Calculated properties

crystal; space group; system; theory; remark; result; measured
Y4Rh3Pd; P4/mmm; -; HSE06; -; enthalpy of formation -1.03 eV/atom; -
arsenic sulfoiodide (AsSI); P21/m; on the lattice of AsSBr; rVV10; -; lowest zone-center optical phonon frequency (negative if imaginary) 52.92 1/cm; -
L11 PtPd; -; -; MACE-MPA-0 (machine-learned potential); -; mean atomic volume 15.5 A^3/atom; -
CaAuSi; P-6m2; -; rSCAN; -; mean atomic volume 21.4 A^3/atom; -
GaSe; P63/mmc; -; r2SCAN+D3(BJ); -; theoretical E_gap 0.00 eV; GaSe (P-6m2): band gap = 1.98 eV (modulated reflectance at room temperature)
graphite (C); P63/mmc; -1% uniaxial strain along [1-100]; LDA; -; theoretical E_gap 0.00 eV; unstrained C (graphite, P63/mmc): band gap = 0.0 eV (0 K)
Ba2SrCaCd; P4/mmm; -; PET-OMat-S (machine-learned potential); -; "stiffness matrix element C44 3.78 GPa; Poisson's ratio from the Hill-averaged bulk and shear moduli 0.318; isotropic aggregate VP 2.468 km s⁻¹; S-wave velocity of the polycrystalline material 1.275 km s⁻¹; Debye temperature from elastic constants 111.8 K"; -
BeCuAgGeSe4; I-4; -; PBEsol; -; enthalpy of formation -0.29 eV/atom; -
Ta2Se3; P21/m; +2.4% biaxial strain in the (100) plane, other dimensions held; PBEsol; without LO-TO splitting; highest Γ-point phonon frequency 272 1/cm; -
Ta2NbMo3; R-3m; -; OFR2; -; enthalpy of formation 0.04 eV/atom; -
Ir2PtNi; I-4m2; -; HSE06; -; mean atomic volume 13.4 A^3/atom; -
GeSi2; I-4m2; -; PBEsol; -; mean atomic volume 20.8 A^3/atom; -